First-principles data

libethenite HCu2PO5, N dopant on an O site (N_{O}) (site 2 of 4), on 1 of 20 sublattice sites; PBE; lattice parameter a 8.158 Å; cell length b 8.596 Å; unit cell dimension c 5.976 Å; ⟨dNN⟩ at the dopant site 1.672 Å; volume change per atom 0.370 %
Li3AlGa2S3Se3 (Cm), neutral missing Li atom (v_{Li}) (site 2 of 2), relative to the pure elements, supercell of 36 atoms; LDA (remark: doubtful: it includes the strain energy of another functional's geometry); formation energy 2.8 eV
Ag3Sb (Pmmn); PBEsol; mean density of states in a window of roughly ±0.2 eV centred on EF 0.255 states/eV per atom
wurtzite InAs(10-10) slab, 7.5 Å thick layer; PBE0+D3(BJ); calculated VBM–CBM gap 2.1 eV; vs experimental value: InAs (wurtzite, P63mc): band gap = 0.48 eV (nanostructure, 10 K, polarized photocurrent spectroscopy)
In6Te2Se3S (Cm), 2D sheet, layer count 2; r2SCAN+D3(BJ); cleaving energy 0.2 J m⁻²
GeSi2N4(010) slab (P21/m), 7.4 Å thick layer; r2SCAN; VBM depth below vacuum 6.1 eV
ZrVP(100) slab (Pnma), 13.1 Å thick layer; revPBE (remark: doubtful: it includes the strain energy of another functional's geometry); surface energy per unit area 2.3 J m⁻²
Hf2Ti4C3N3 (C2); PBE; mean density of states in a window of roughly ±0.4 eV centred on EF 0.311 states/eV per atom
orthorhombic ZrRuP(010) slab, 7.7 Å thick layer; vdW-DF-C09; work function φ 4.0 eV
zincblende CdTe(110) slab, 11.7 Å thick layer; LDA; VBM depth below vacuum 5.5 eV; vs experimental value: ionisation energy = 5.78 eV ((110) face, photothreshold)
TiTaAlC (P-3m1); PBEsol; mean density of states in a window of roughly ±0.4 eV centred on EF 0.320 states/eV per atom
CoNi3Si2(010) slab (P21/m), 7.3 Å thick layer; PBEsol; work function φ 5.0 eV